First-principles data

optB86b-vdW predicts that Al substituting for Fe (next to 3 Co, 10 Fe and 1 Ge) in Fe6CoGe (R-3m) (1 in 24) has a D(E) averaged from about 0.4 eV below to about 0.4 eV above EF of 0.779 states/eV per atom, a spin polarization near the Fermi level of -26.53 %, a total magnetization of the cell of 59.1 μ_B and a largest atomic spin magnetic moment of 2.483 μ_B.
PBEsol predicts that substitutional Cd on the Li site in Li2O (Fm-3m) (with 6.25% cadmium) (remark: doubtful: the moment doesn't fit the electron count, so bands are partly filled on this k-mesh) has a total magnetization of the cell of 0.531 μ_B and a largest atomic spin magnetic moment of 0.081 μ_B.
r²SCAN+SOC predicts that neutral interstitial C in Y5Ge3 (Fmmm) (yttrium-rich, 32 atoms/cell) (remark: doubtful: it includes the strain energy of another functional's geometry) has a defect formation energy of 0.29 eV.
r²SCAN+D3(BJ)-ATM gives ZnSr2PAs(110) (Cmc21) (slab thickness = 16.3 Å) an ionization potential of 2.73 eV.
PBEsol predicts that the (100) surface of Co2PtNi4 (Imm2) (3.8 Å film) has a γ_surf of 2.62 J m-2.
SCAN0 gives substitutional Al on the Ge site (3-fold site) in ZrGe2N4 (R3m) (1/8 substitution) (remark: doubtful: the moment doesn't fit the electron count, so bands are partly filled on this k-mesh) a theoretical largest spacing between adjacent energy levels near the Fermi level of 2.930 eV, a theoretical E_gap (HOMO-LUMO) of 0.000 eV, a total magnetization of the cell of 0.750 μ_B and a largest atomic spin magnetic moment of 0.063 μ_B.
PBEsol predicts that PdPtZrMg(110) (F-43m) (slab thickness = 11.4 Å) has a WF of 4.01 eV.
PET-OMAD-S+D3(BJ) (machine-learned potential) predicts that ordered K0.5Rb1.5TeBr4I2 (Pm) has a maximum phonon frequency at Γ (simulation cell) of 198.9 cm⁻¹ and a mixing energy relative to K2TeBr4I2 and Rb2TeBr4I2 in the C2/m structure of 1.176 meV atom⁻¹.
LDA gives substitutional Ti on the Nb site in NbLiO2 (R3m) (1/13 substitution) (remark: doubtful: it includes the strain energy of another functional's geometry) a substitution energy E_sub of -0.55 eV.
WC predicts that MgLiCl2Br(010) (P21/m) (slab thickness = 7.5 Å) has a CBM depth below vacuum of 2.17 eV.
SOGGA11 predicts that GaAgSr2 (P4/mmm) has a D(E) averaged from about 0.4 eV below to about 0.4 eV above EF of 0.709 states/eV per atom.
HISS predicts that substitutional Mn on the Ti site in AlTaTiC (P-6m2) (1/8 substitution) has a D(E) averaged from about 0.4 eV below to about 0.4 eV above EF of 0.228 states/eV per atom, a spin polarization near the Fermi level of 3.08 %, a total magnetization of the cell of 3.748 μ_B and a largest atomic spin magnetic moment of 3.936 μ_B.
r²SCAN predicts that the (11-20) surface of delafossite ScCuO2 (R-3m) (8.0 Å film) has a theoretical Eg of 2.47 eV. As measured, bulk ScCuO2 (3-layer polytype, R-3m) has an optical gap of 3.88 eV (powder, UV-vis absorption spectra).
r²SCAN gives the (100) surface of K3InBr4 (I4/mmm) (9.8 Å film) an ionization potential of 4.75 eV.
r²SCAN predicts that a neutral vacant Cu site (site 1 of 4) in SnIn3Cu8 (Cm) (36 atoms per supercell, pure elements as reference) has a defect formation energy of 0.78 eV.
HSE06 predicts that a (110) film of MnPt2Al (about 12 Å thick, with Zn for the outermost Al) has a theoretical Eg of 0.00 eV.